| Crystal | Symmetry | Method | Result | observed |
|---|---|---|---|---|
| barytocalcite Ba₀.₅Ca₀.₅CO₃ | - | DFT-r2SCAN | mean atomic volume 13.3 Å^3/atom | volume = 13.32 Å³/atom (diffraction) |
| NbSiZr | Pnma | DFT-r2SCAN | magnetic moment 0.00 Bohr magnetons per atom | - |